Crystal & Space group & Case & Theory & Remark & Result & lab value \\
\hline
YAlN2 & P4/mmm & - & GGA-PBEsol & - & crystal density 5.010 g/cm3; mean nearest-neighbour (NN) spacing 2.276 Å; lattice parameter a 3.237 Å; c 4.551 Å; average distance from the Y site to its 6 nearest neighbors 2.285 Å & - \\
Pb2LaNbO6 & Pmm2 & -2% uniaxial strain along [001] & GGA-PBEsol & - & volume per atom 17.0 Å³ per atom & - \\
Sr$_2$SnZrO$_6$ & No. 123 & - & GGA-PBE & - & volume per atom 14.2 Å³ per atom & - \\
Ru$_2$PdNiSi$_4$ & No. 6 & - & MACE-MPA-0 (machine-learned potential) & - & lowest q = 0 optical phonon frequency ν$_{opt}$ (minus sign if imaginary) 103.3 cm^-1 & - \\
divanadium nitride & No. 141 & - & PET-MAD-S 1.6 (machine-learned potential) & - & lowest q = 0 optical phonon frequency ν$_{opt}$ (minus sign if imaginary) 181.4 cm^-1 & - \\
ordered RuGe$_{0.5}$Si$_{0.5}$ & No. 4 & uniaxially strained by -1.5% along [010] & optB86b-vdW & doubtful: the gap is so narrow that the bands may be crossed or inverted & calculated lowest direct bandgap 0.239 eV & unstrained RuGe0.5Si0.5 (alloy, P213): band gap = 0.2 eV (electrical transport) \\
Na2S & Fm-3m & at 4 GPa & GGA-PBEsol & - & lattice parameter a 6.278 Å; crystal density 2.095 g/cm3; mean nearest-neighbour (NN) spacing 2.718 Å; average distance from the Na site to its 4 nearest neighbors 2.718 Å & Na2S (C1, Fm-3m) at ambient pressure: density = 1.856 g/cm³; Na2S (fluorite, Fm-3m) at ambient pressure: a = 6.53 Å (X-ray diffraction) \\
Ca$_3$VS$_4$ & No. 221 & - & GGA-PBEsol & - & volume per atom 20.4 Å³ per atom & - \\
rock-salt HgO & Fm-3m & - & DFT-LDA & - & mean magnitude of the group velocity on the Fermi surface 3.281 10⁵ m/s & - \\
ordered Hf$_{0.2}$Zr$_{0.8}$N & No. 87 & - & r²SCAN & - & near-Fermi-level density of states (DOS, window half-width ≈ 0.2 eV) 0.336 states/eV per atom & - \\
Mn$_2$AuZn & No. 123 & uniaxially strained by -2.25% along [001] & CHGNet 0.3.0 (machine-learned potential) & - & strain energy E$_s$ 1.389 meV atom⁻¹; applied uniaxial stress (σ > 0 for tension) -1.407 GPa & - \\
HgZn$_3$S$_2$Se$_2$ & No. 156 & - & vdW-DF2 & - & volume per atom 24.8 Å³ per atom & - \\
BiSb$_3$Se$_6$ & - & two-dimensional structure & HSE06@PBE & - & calculated lowest direct bandgap 1.348 eV & - \\
ordered W$_{0.5}$Mo$_{0.5}$Se$_2$ & No. 164 & - & PBE+D3(BJ) & - & lattice parameter a 3.279 Å; c 25.51 Å; crystal density 8.326 g/cm3; mean nearest-neighbour (NN) spacing 2.532 Å & - \\
TaPtS$_2$Se$_2$ & No. 164 & under biaxial strain of -1% in the (0001) plane & GGA-PBE & - & near-Fermi-level density of states (DOS, window half-width ≈ 0.2 eV) 0.332 states/eV per atom & - \\
BaAl$_2$HfO$_6$ & No. 121 & - & GGA-PBEsol & - & calculated lowest direct bandgap 3.419 eV & - \\
YScTa$_2$O$_8$ & No. 3 & uniaxially strained by -0.75% along [100] & DFT-LDA & - & strain energy E$_s$ 0.212 meV atom⁻¹; applied uniaxial stress (σ > 0 for tension) -1.086 GPa & - \\
GeScSbTe$_4$ & No. 119 & +1.5% [001] uniaxial strain, lateral dimensions fixed & GGA-PBE & - & calculated band gap E$_g$ 0.00 eV & - \\
HfSi2O6 & C222 & - & GGA-PBE & - & lattice parameter a 5.211 Å; unit-cell parameter b 9.892 Å; c 6.016 Å; crystal density 3.541 g/cm3; mean nearest-neighbour (NN) spacing 1.664 Å; minimum distance from Si to its nearest neighbors 1.627 Å & - \\
zinc silicon nitride & No. 156 & uniaxially strained by -1.6% along [1$\bar{1}$00] & GGA-PBEsol & without LO-TO splitting & highest optical phonon frequency at Γ 1005 cm^-1 & - \\
CdPb$_3$Te$_4$ & No. 221 & under biaxial strain of +1.6% in the (001) plane & GGA-PBEsol & - & crystal density 7.875 g/cm3; mean nearest-neighbour (NN) spacing 3.162 Å; minimum distance from Cd to its nearest neighbors 3.162 Å; largest Cd–ligand distance in the first coordination shell 3.221 Å; ε$_{zz}$ (z normal to the (001) plane) -0.241 % & - \\
ordered Ta$_{0.5}$Nb$_{0.5}$Co$_3$ & No. 123 & uniaxially strained by -1% along [100] & DFT-LDA & - & volume per atom 11.2 Å³ per atom & - \\
MoSSe & P-6m2 & +3.6% biaxial strain in the (0001) plane, other dimensions held & PBE+D3(BJ) & - & mean nearest-neighbour (NN) spacing 2.491 Å; minimum distance from Mo to its nearest neighbors 2.445 Å; largest Mo–ligand distance in the first coordination shell 2.537 Å & - \\
Cu$_2$CdSnO$_4$ & No. 99 & - & LDA+U & - & near-Fermi-level density of states (DOS, window half-width ≈ 0.2 eV) 0.297 states/eV per atom; largest local magnetic moment (spin contribution) 0.000 μB & - \\